Calculated properties

Formula, Symmetry, Case, Method, Remark, Result, measured
ordered Hf0.6Zr0.4N, #166, "neutral missing hafnium atom (site 1 of 2), 30-atom supercell, elemental reference states", LDA, doubtful: it includes the strain energy of another functional's geometry, defect formation energy 3.68 eV, -
Li2La2Si2Ge, Cmc21, -, PET-MAD-S 1.6 (machine-learned potential), -, bulk modulus 61 GPa, -
ordered Hf0.5Ti0.25Zr0.25O2, #111, -, MACE-MPA-0 (machine-learned potential), doubtful: the cell and its end members may not have kept one structure, energy of mixing from Hf3ZrO8 and Ti3ZrO8 in the P-42m structure -32.08 meV/atom, -
O3-type NaCrS2, R-3m, "(11-20) surface, 8.8 Å film", PBEsol, -, largest spin moment on one atom 2.708 μB, -
SrLi4N2, #141, -, PBEsol, -, lattice constant a 3.783 Å; lattice constant c 26.68 Å; density 2.495 g/cm³; mean distance to the nearest neighbour 2.054 Å; shortest distance between two atoms 1.894 Å, "a = 3.822, c = 27.042 Å (tetragonal SrLi4N2 type, X-ray diffraction)"
ordered Cs0.5K0.5Sn2Cl5, #97, -, HSE06, -, theoretical band gap 3.87 eV, -
barium silicide (BaSi2), #141, -, PET-MAD-S 1.6 (machine-learned potential), -, energy of formation -0.40 eV/atom, "BaSi2 (Pnma): formation enthalpy = -140 kJ/mol (powder, Knudsen effusion vapour pressures)"
Al2NP, R-3m, -, MACE-MPA-0 (machine-learned potential), -, elastic constant C44 72.90 GPa, -
NbY2LaO7, #63, -, HSE06@PBE, -, theoretical band gap 4.99 eV, -
In2CuAgSe4, #82, "neutral copper on the silver site, supercell of 32 atoms", PW91, -, theoretical gap between filled and empty levels 0.000 eV, -
SnGe4SiN8, C2/m, -, HSE06@PBE, -, theoretical widest gap near the Fermi level 2.754 eV; theoretical gap between filled and empty levels 2.754 eV, -
K2GeAs2, #15, "substitutional tin impurity at the arsenic site, sublattice concentration 1/12", PBE, -, substitution energy 1.15 eV, -
Zn2Na2S3, #14, "(010) facet, 10.6 Å thick", PBEsol, -, ionization energy 4.98 eV, -
W3MoSe3S3Te2, Pm, -, PET-OMat-S+D3(BJ) (machine-learned potential), -, bulk modulus 53 GPa, -
Cs2NbSbW2O12, C2/m, -, PBEsol, -, density 6.216 g/cm³; mean distance to the nearest neighbour 2.055 Å; lattice constant a 12.65 Å; lattice constant b 7.309 Å; lattice constant c 7.322 Å; β of the conventional cell 124.8 °, -
Mn2CaGe2, #139, "(100) facet, 3.9 Å thick", PBEsol, -, work function 4.00 eV, -